{"formula": "BaSrCuO₂Se", "sg": "I4/mmm, tetragonal", "case": "+1.5% (001) biaxial strain", "xc": "r2SCAN+SOC", "volume [Å³/atom]": 19.5}
{"formula": "ZrTi₂Ru₃ intermetallic", "sg": "P4/mmm, tetragonal", "xc": "PBEsol", "volume [Å³/atom]": 15.1}
{"formula": "SbTe5", "sg": "P2/m", "xc": "PET-OMAD-S (machine-learned potential)", "volume [Å³/atom]": 31.2}
{"formula": "body-centered cubic Ta", "case": "-1% (111) biaxial strain", "experiment": "unstrained Ta (Im-3m): volume 18.06 Å³/atom (diffraction)", "xc": "PET-OMAD-S (machine-learned potential)", "volume [Å³/atom]": 17.6}
{"formula": "Cd₂InBi intermetallic", "sg": "P4/mmm, tetragonal", "xc": "r2SCAN+D3(BJ)-ATM", "volume [Å³/atom]": 25.5}
{"formula": "trigonal BaSi₂", "experiment": "volume 25.20 Å³/atom (diffraction)", "xc": "PBEsol", "volume [Å³/atom]": 24.4}
{"formula": "Ta₄NiAl intermetallic", "sg": "I422, tetragonal", "xc": "rMS-RPBEl", "volume [Å³/atom]": 16.2}
{"formula": "ordered HgGe₀.₅Si₀.₅Bi₂", "sg": "I4̄, tetragonal", "xc": "HSE06", "volume [Å³/atom]": 34.3}
{"formula": "barium lutetium oxide Ba₂Lu₂O₅", "sg": "P4/mmm, tetragonal", "case": "+1.5% (001) biaxial strain", "xc": "r2SCAN", "volume [Å³/atom]": 17.5}
{"formula": "NaBaSF", "sg": "P4/nmm", "xc": "r2SCAN+D3(BJ)", "volume [Å³/atom]": 22.2}
{"formula": "scandium rhodium selenide ScRhSe", "sg": "F4̄3m, cubic", "xc": "MACE-MPA-0 (machine-learned potential)", "volume [Å³/atom]": 19.0}
{"formula": "La₃AuZn₂ intermetallic", "sg": "P4/mmm, tetragonal", "xc": "r2SCAN+D3(BJ)-ATM", "volume [Å³/atom]": 26.1}